Simulation summary

1. SnSSe [Pm, no. 6]: HSE06@PBE calculated smallest direct gap 1.613 eV
2. (010)-oriented In2AlGaP4 surface [Cm, no. 8], t_film = 10.1 Å: GGA-PBE calculated smallest direct gap 1.403 eV
3. Sn2SSe [Amm2, no. 38], freestanding sheet, 3 layers thick: HSE06@PBE (remark: doubtful) calculated smallest direct gap 1.120 eV
4. BiTeCl [P63mc]: PBE+D3 calculated smallest direct gap 1.215 eV; vs measured: band gap 0.7 eV (polar hexagonal layered, optical spectroscopy)
5. Ga2SeS [R3m]: HSE06@PBE calculated smallest direct gap 1.862 eV
6. PtS2 [P-3m1, no. 164], freestanding sheet, 3 layers thick: LDA (VWN) calculated smallest direct gap 1.042 eV
7. (10-11)-oriented TiO2 surface [P6_222, no. 180], t_film = 7.8 Å: LAK calculated smallest direct gap 4.067 eV; vs measured: bulk TiO2 (anatase, I41/amd): smallest direct gap 3.98 eV (experiment quoted from earlier work)
8. (0001)-oriented trigonal Te surface, t_film = 6.0 Å: GGA-PBE calculated smallest direct gap 1.035 eV; vs measured: bulk Te (P3121): band gap 0.33 eV
9. berndtite (SnS2) [P-3m1, no. 164], freestanding sheet, 4 layers thick: LDA (VWN) calculated smallest direct gap 1.510 eV; vs measured: bulk SnS2 (CdI2 type (C6), P-3m1): smallest direct gap 2.88 eV (direct transition, optical absorption)
10. (010)-oriented Li3Al2GaO6 surface [C2/m, no. 12], t_film = 8.5 Å: HSE06@PBE calculated smallest direct gap 5.056 eV
11. (010)-oriented InGaN2 surface [Cm, no. 8], t_film = 15.1 Å: HSE06@PBE calculated smallest direct gap 1.783 eV; vs measured: In0.5Ga0.5N (alloy, wurtzite, P63mc): band gap 1.75 eV (film, 295 K, optical absorption)
12. LiC [Immm]: GGA-PBE calculated smallest direct gap 3.515 eV
13. LiH [Fm-3m]: r²SCAN calculated smallest direct gap 3.574 eV
14. NaAuO2 [C2/m], (100) surface, 8.9 Å film: PBE+D4 calculated smallest direct gap 1.276 eV
15. (100)-oriented GeSi5 surface [I-4m2, no. 119], H-terminated 7.8 Å slab: HSE06@PBE calculated smallest direct gap 1.883 eV
16. HfO2 [P42/nmc]: GGA-PBE calculated smallest direct gap 4.923 eV; vs measured: HfO2 (phase not stated): smallest direct gap 5.9 eV
17. (010)-oriented Al4P2AsSb surface [Cm, no. 8], t_film = 10.1 Å: PBE+D3(BJ) calculated smallest direct gap 0.914 eV
18. 1T-HfSe2 [P-3m1], sheet, 1 layer: LDA (VWN) calculated smallest direct gap 1.326 eV; vs measured: bulk HfSe2 (1T, P-3m1): smallest direct gap 2.02 eV (reflectivity)
19. (001)-oriented scheelite-type NaReO4 surface, t_film = 5.8 Å: optB88-vdW calculated smallest direct gap 3.759 eV
20. Ba2AgSb [Fm-3m, no. 225]: revPBE+D3(BJ) calculated smallest direct gap 0.612 eV
21. InGaP2 [P3m1, no. 156]: WC calculated smallest direct gap 0.560 eV; vs measured: InGaP2 (alloy, F-43m): band gap 1.9 eV (295 K)
22. (010)-oriented Ga2AlAs2Sb surface [Imm2, no. 44], t_film = 10.3 Å: HSEsol calculated smallest direct gap 1.554 eV
23. (010)-oriented MgCdZn2O4 surface [Amm2, no. 38], t_film = 8.0 Å: HSEsol calculated smallest direct gap 0.602 eV
24. (010)-oriented ScGa2Al3N6 surface [C2/m, no. 12], t_film = 8.9 Å: RPBE calculated smallest direct gap 0.294 eV